Simulation summary

r²SCAN+D3(BJ) gives an ultrathin sheet of W₂MoS₆ (Cm, no. 8) (1-layer) an ionization potential of 5.98 eV.
DFT-PBE gives AlIn₂GaAs₄ (P4̄2m, no. 111) a density of 4.911 g/cm³, a mean distance to the nearest neighbour of 2.544 Å, a lattice constant a of 5.948 Å, a lattice constant c of 5.983 Å, a mean distance from Al to its 4 nearest neighbours of 2.505 Å and a mean distance from In to its 4 nearest neighbours of 2.653 Å.
rSCAN gives MgLiBi (F-43m) (remark: doubtful: the cell's symmetry or starting geometry may have kept it from a lower structure) a density of states within about 0.2 eV of the Fermi level of 0.213 states/eV per atom.
DFT-PBE predicts that Sn replacing Al in D0c Pt₃Al (1 of 8 replaced) (remark: doubtful: the average over energy may be far from the value at the Fermi level itself, and can even change the other way) has a density of states within about 0.4 eV of the Fermi level of 0.523 states/eV per atom.
DFT (LDA) predicts that an ultrathin sheet of ZrTe₂ (zirconium ditelluride) (P3̄m1, no. 164) (1-layer) has a density of states within about 0.2 eV of the Fermi level of 0.342 states/eV per atom.
DFT (LDA) predicts that Ti replacing vanadium in VW (Cmmm, no. 65) (Ti doping level: 12.5%) has a density of states within about 0.4 eV of the Fermi level of 0.954 states/eV per atom.
PET-OMat-S (machine-learned potential) gives NbMoAs₂ (Imm2, no. 44) a volume of 17.1 Å³ per atom.
PET-OMat-S (machine-learned potential) gives the (112̄0) surface of CaPbTe₂ (R3̄m, no. 166) (4.5 Å thick film) a surface energy of 0.26 J/m².
LAK gives Ni replacing Fe in LaFeSi (P4/nmm, no. 129) (1 of 8 replaced) (remark: doubtful: it includes the strain energy of another functional's geometry) a substitution energy of -1.50 eV.
Measurements on GaSe (P-6m2) find an ionisation energy of 5.4 eV (ultraviolet photoemission in ultrahigh vacuum). PBEsol+D3(BJ) gives an ultrathin sheet of 4H-gallium selenide (2-layer) an ionization potential of 5.43 eV.
r²SCAN+D3(BJ) predicts that a sheet of Zr2SSe3 (Cm) (3 layers) has a cleavage energy of 0.35 J/m².
PET-OMat-S (machine-learned potential) gives neutral antisite Al on the In sublattice (site 2 of 3) in In₃GaAl₂N₆ (P3m1, no. 156) (supercell size: 36 atoms, reference: pure elements) a formation energy of -3.24 eV.